Simulation summary

* corundum-type Cr<sub>2</sub>O<sub>3</sub>: SCAN isotropic modulus of rigidity 124 GPa, E<sub>iso</sub> 317 GPa, isotropic Poisson's ratio 0.279, elastic stiffness constant C<sub>11</sub> 379 GPa, elastic stiffness constant C<sub>12</sub> 152 GPa, elastic stiffness constant C<sub>13</sub> 181 GPa [measured: shear modulus = 130 GPa (α-alumina structure, polycrystal, 300 K), Young's modulus = 314 GPa (experimental value quoted through Pina et al.), Poisson's ratio = 0.276 (α-Al2O3 type (trigonal), single crystal, 293 K, Hill average, ultrasonic pulse), C11 = 374 GPa (eskolaite, 298 K), C12 = 148 GPa (eskolaite, 298 K), C13 = 175 GPa (single crystal)]
* Bi<sub>4</sub>O<sub>3</sub>(BO<sub>3</sub>)<sub>2</sub> (P2<sub>1</sub>/c): LDA E<sub>f</sub> -1.9 eV per atom
* tetragonal Na<sub>3</sub>SbS<sub>4</sub>: PET-OMat, harmonic, on a structure that the potential relaxed and DFT didn't (remark: without LO-TO splitting) highest Γ-point phonon frequency 380 cm⁻¹
* KPb2Cl5 (P21/c): PBE+D3 (remark: it relaxed far from the starting structure) elastic stiffness constant C<sub>33</sub> 38.4 GPa, elastic stiffness constant C<sub>44</sub> 12.7 GPa, elastic stiffness constant C<sub>66</sub> 15.3 GPa
* CeRu4P12 (Im-3): HSE06 local spin moment on Ce 0.93 μ_B
* Rb<sub>2</sub>Zn<sub>3</sub>(SeO<sub>3</sub>)<sub>4</sub> (P2<sub>1</sub>/c): PBE E<sub>f</sub> -1.2 eV per atom
* GdAgGe (P-62m): r²SCAN longitudinal sound velocity 4.22 km s⁻¹, transverse sound velocity 2.44 km s⁻¹, Debye temperature 291 K
* HfAu (P4/nmm): PET-MAD (a learned potential that was trained on r2SCAN), at its own relaxed structure and not DFT's E<sub>f</sub> -0.6 eV per atom